compound	symmetry	case	method	result	lab value
rhombohedral Bi2Se3	R-3m	-	B3LYP	calculated smallest direct gap 0.950 eV	band gap 0.28 eV (tetradymite type)
scandium aluminum bismuth oxide (Sc2AlBiO6)	R3	ε_biax = +2% in the (0001) plane	PET-MAD-S 1.6 (machine-learned potential)	volume per atom 11.8 A^3/atom	-
Li2SeO	P63mc	-	MACE-MPA-0 (machine-learned potential)	lowest zone-center optical phonon frequency (negative if imaginary) -147.4 cm-1	-
zinc-blende ZnSe	F-43m	-	DFT (PBEsol)	volume per atom 22.4 A^3/atom	volume 22.55 Å³/atom (diffraction)